Simulation summary

r²SCAN run on La5IrSe4 (110) (I4/mmm) finished: work function φ = 2.51 eV
GGA-PBEsol run on AlB2-type TaB2 (10-11) finished: work function φ = 4.55 eV; vs experimental value: TaB2 (P6/mmm): work function = 4.06 eV (extrapolated to 0 K from linear high-temperature dependence)
r²SCAN run on HfIn (P4/mmm), (110) surface finished: work function φ = 3.97 eV
r²SCAN run on Y4In2O (011) (P21/m) finished: work function φ = 3.54 eV
r²SCAN run on CsCl-type NiAl (221), spin polarization neglected finished: work function φ = 4.61 eV; vs experimental value: NiAl (CsCl structure (B2), Pm-3m): work function = 4.81 eV ((110) face, photoemission low-energy cutoff)
r²SCAN run on Fe5Ir (Cmmm), (021) surface finished: work function φ = 4.04 eV
r²SCAN run on HfTi4N6 (10-1) (C2/m) finished: work function φ = 3.21 eV
r²SCAN run on Sc4GeS2 (01-18) (R-3m) finished: work function φ = 3.58 eV
r²SCAN run on HfPtZn (130) (Cmcm) finished: work function φ = 4.19 eV
r²SCAN run on YFe3Al2 (201) (Cmmm) finished: work function φ = 3.95 eV
r²SCAN run on Fe2GeO4 (331) (Fd-3m) finished: work function φ = 4.42 eV
r²SCAN run on Hf3N (0001) (R-3c) finished: work function φ = 4.48 eV
r²SCAN run on ErPd2Ge (110) (Pnma) finished: work function φ = 4.25 eV
r²SCAN run on Pd5InP (P4/mmm), (113) surface finished: work function φ = 4.64 eV
r²SCAN run on Mo2N (P63/mmc), (10-10) surface finished: work function φ = 4.67 eV; vs experimental value: Mo2N (phase not stated): work function = 5.33 eV
r²SCAN run on ZrMn2 (0001) (P63/mmc) finished: work function φ = 3.25 eV